Compound & Symmetry & Case & Theory & Calculated band gap [eV] & measured \\
\hline
Pd2Sn2SeS5 & Cm & - & DSH & 2.36 & - \\
Al2Tl2SSe3 & P3m1 & -1% biaxial strain in the (0001) plane & HISS & 0.36 & - \\
TiWSSe$_{3}$ & #156 & - & HSE06+D3(BJ) & 0.00 & - \\
Ac$_{2}$YTl$_{3}$Te$_{6}$ & #12 & ε$_{biax}$ = +2% in the (010) plane & RS-DDH & 1.79 & - \\
InGaAsSb & P4mm & -0.75% biaxial strain in the (001) plane & r2SCAN+SOC & 0.00 & - \\
Sc$_{2}$SnO & #166 & - & hybrid DFT (HSE06) & 0.00 & - \\
orthorhombic caesium lead bromide & - & uniaxial [001] strain of +1.6% & HISS & 4.03 & - \\
Rb$_{5}$TlC$_{2}$O$_{6}$F$_{2}$ & #6 & - & hybrid DFT (HSE06) & 5.16 & - \\
BaSrO$_{4}$ & #65 & ε$_{biax}$ = +1% in the (100) plane & BEEF-vdW & 2.97 & - \\
Ba$_{2}$La$_{2}$O$_{5}$ & #12 & - & hybrid DFT (HSE06) & 4.25 & - \\
HfNb5Pd2 & Immm & - & r2SCAN+SOC & 0.00 & - \\
Zn$_{4}$SeS$_{2}$Te & #25 & - & DFT (LDA) & 1.22 & - \\
InScO$_{2}$ & #12 & - & DFT (LDA) & 0.00 & - \\
HgMg$_{3}$Te$_{3}$Se & #6 & - & hybrid DFT (HSE06) & 1.58 & - \\
AlSnTe$_{3}$ & #162 & - & DFT (LDA) & 0.43 & - \\
Cu$_{2}$HgSiSeTe$_{3}$ & #8 & -3.6% strain along [100], no Poisson relaxation & DFT (r2SCAN) & 0.34 & - \\
Be$_{2}$CuAlTe$_{4}$ & #121 & - & hybrid DFT (HSE06) & 2.35 & - \\
W$_{3}$Hg & #223 & same cell size and shape as Ta$_{3}$Hg & hybrid DFT (HSE06) & 0.00 & - \\
ScGa2AlO6 & R-3 & - & QSGW & 7.30 & - \\
caesium bromide & #194 & - & HSE12s & 5.19 & CsBr (Pm-3m): band gap 7.3 eV \\
Al2SnSe & I-42d & +2% biaxial strain in the (110) plane & M08-SO & 3.07 & - \\
Zr$_{3}$S$_{3}$SeTe$_{2}$ & #8 & - & r2SCAN+D3(BJ) & 0.44 & - \\
AgAlTe2 & P42/m & - & PBEsol+D3(BJ) & 0.86 & AgAlTe2 (chalcopyrite, I-42d): band gap 2.2 eV \\
HGaO$_{2}$ & #166 & same cell size and shape as HAlO$_{2}$ & hybrid DFT (HSE06) & 6.41 & HGaO2 (Pnma): band gap 5.27 eV (film) \\